rutile ZnF2 (P42/mnm) (+2.4% biaxial strain in the (001) plane) was studied in DFT-LDA (remark: doubtful), where its orientationally averaged effective hole mass (harmonic average) equals 1.653 mₑ.
Y2CN (R-3m) was studied in DFT (PBE), where its density ρ equals 5.418 g/cc, its avg. NN distance r_NN equals 2.483 Å, its lattice parameter along the a axis equals 3.501 Å, its c-axis lattice parameter equals 17.66 Å and its avg. NN distance at the Y site (6 neighbors) equals 2.501 Å.
Within MACE-MPA-0 (machine-learned potential), orthorhombic intermetallic AgCu3In2 (Amm2) is found to have a ΔH_f of 0.1 eV per atom.
AlW6 (Fmmm) was studied in DFT (PBE), where its electronic density of states near the Fermi level (within about 0.2 eV) equals 0.487 states/eV per atom.
Within DFT-LDA, ZnO (F-43m) (+3.6% shear strain between [001] and [110]) (remark: without LO-TO splitting) is found to have a highest phonon wavenumber at q = 0 (without LO–TO splitting) of 406 cm-1. Experiment gives unstrained ZnO (P63mc) a highest zone-centre phonon of 551.7 cm⁻¹ (single crystal, 10 K, inelastic neutron scattering).
hexagonal SbNbS4 (P-6m2) was studied in rVV10, where its C33 equals 45.51 GPa and its C44 equals 3.22 GPa.
A 2D form of CrPS4 (-0.5% biaxial strain in its plane) was studied in PET-OMat-S (machine-learned potential), where its ΔE vs. the undeformed cell equals 0.348 meV per atom and its mean in-plane 2D stress (positive = tensile) equals -0.338 N/m.
normal spinel CuGa2O4 was studied in DFT (PBEsol) (remark: not the ground state), where its density ρ equals 6.115 g/cc, its avg. NN distance r_NN equals 1.976 Å, its lattice parameter along the a axis equals 8.340 Å and its avg. NN distance at the Cu site (4 neighbors) equals 1.968 Å. In experiments on it, the density is 6.17 g/cm³ (spinel, X-ray density) and a = 8.31 Å (spinel).